First-principles data

At the PBEsol level, Al<sub>2</sub>PSb [R3m] ((11-20) in-plane biaxial strain of -0.8%) shows a lattice constant a of 4.086 Å, a lattice constant c of 20.08 Å, a density of 3.522 g/cm³, a mean distance to the nearest neighbour of 2.437 Å, a shortest distance from Al to its first shell of neighbours of 2.361 Å and a longest distance from Al to its first shell of neighbours of 2.642 Å.
At the PBE level, Ta<sub>3</sub>NbCr<sub>2</sub>N<sub>6</sub> [Pm] (nonmagnetic calculation) shows a lattice constant a of 5.108 Å, a lattice constant b of 2.842 Å, a lattice constant c of 8.850 Å, a density of 10.65 g/cm³ and a mean distance to the nearest neighbour of 2.053 Å.
According to PBEsol, TlBPAs [R3m] ((11-20) in-plane biaxial strain of -1%) has a lattice constant a of 3.727 Å, a lattice constant c of 19.27 Å, a density of 6.830 g/cm³, a mean distance to the nearest neighbour of 2.136 Å, a shortest distance from As to its first shell of neighbours of 2.225 Å and a longest distance from As to its first shell of neighbours of 2.261 Å.
According to PBE, LaNbSe<sub>4</sub> [I4<sub>1</sub>/a] ((001) in-plane biaxial strain of -1%) has a lattice constant a of 6.679 Å, a lattice constant c of 15.44 Å, a density of 5.281 g/cm³, a mean distance to the nearest neighbour of 2.533 Å, a shortest distance from Nb to its first shell of neighbours of 2.422 Å and a longest distance from Nb to its first shell of neighbours of 2.422 Å.
At the PBE+U level, Gd<sub>2</sub>Pd<sub>2</sub>Pb [P4/mbm] shows a lattice constant a of 7.960 Å and a lattice constant c of 3.713 Å. In the lab, Gd2Pd2Pb (P4/mbm) shows a = 7.783, c = 3.721 Å (diffraction).
At the PBEsol level, Ge3SiO8 [R-3] (-1.2% biaxial strain in the (0001) plane) shows a lattice constant a of 6.459 Å, a lattice constant c of 8.229 Å, a density of 6.265 g/cm³, a mean distance to the nearest neighbour of 1.836 Å, a shortest distance from O to its first shell of neighbours of 1.811 Å and a longest distance from O to its first shell of neighbours of 1.947 Å.
According to PBEsol, PbAl<sub>2</sub>S<sub>4</sub> [Cccm] ((001) in-plane biaxial strain of +2%) has a lattice constant a of 6.035 Å, a lattice constant b of 10.49 Å, a lattice constant c of 10.20 Å, a density of 4.003 g/cm³, a mean distance to the nearest neighbour of 2.382 Å and a shortest distance from Al to its first shell of neighbours of 2.267 Å. Measurements on unstrained PbAl2S4 (tetragonal) find a density of 4.17 g/cm³ (directly measured, not X-ray).
According to PBE, Ga<sub>3</sub>AlN<sub>4</sub> [Cm] ((001) in-plane biaxial strain of +2%) has a lattice constant a of 12.01 Å, a lattice constant b of 3.260 Å, a lattice constant c of 5.504 Å, a density of 5.150 g/cm³, a mean distance to the nearest neighbour of 1.949 Å and a shortest distance from Al to its first shell of neighbours of 1.911 Å.
At the PBE level, ZrTi<sub>4</sub>N<sub>5</sub> [I4/m] shows a lattice constant a of 6.841 Å, a lattice constant c of 4.347 Å, a density of 5.759 g/cm³, a mean distance to the nearest neighbour of 2.104 Å, a shortest distance from Ti to its first shell of neighbours of 2.086 Å and a longest distance from Ti to its first shell of neighbours of 2.187 Å.
At the PBE level, ZnSiN<sub>2</sub> [R3m] ((0001) in-plane biaxial strain of -1.6%) shows a lattice constant a of 3.040 Å, a lattice constant c of 15.79 Å, a density of 4.789 g/cm³, a mean distance to the nearest neighbour of 1.783 Å, a shortest distance from N to its first shell of neighbours of 1.658 Å and a longest distance from N to its first shell of neighbours of 2.119 Å.
At the PBE level, Fe<sub>4</sub>Co<sub>3</sub> [R3] shows a lattice constant a of 6.705 Å, a lattice constant c of 6.172 Å, a density of 8.295 g/cm³, a mean distance to the nearest neighbour of 2.489 Å, a shortest distance from Fe to its first shell of neighbours of 2.489 Å and a longest distance from Fe to its first shell of neighbours of 2.573 Å.
According to PBE+D3(BJ), AlB<sub>3</sub>N<sub>4</sub> [Pmm2] (external pressure of 4 GPa) has a lattice constant a of 2.625 Å, a lattice constant b of 6.107 Å, a lattice constant c of 4.690 Å, a density of 2.550 g/cm³, a mean distance to the nearest neighbour of 1.493 Å and a shortest distance from B to its first shell of neighbours of 1.360 Å.